[HSEsol] MoF5 (C2/m) (remark: it relaxed far from the starting structure): lattice constant a = 10.135 Å, lattice constant b = 14.460 Å, lattice constant c = 6.030 Å, cell angle β = 88.79 degrees [experimental value: a = 9.472, b = 14.12, c = 5.086 Å (single crystal, 100 K, single-crystal XRD, on the paper's own axes)]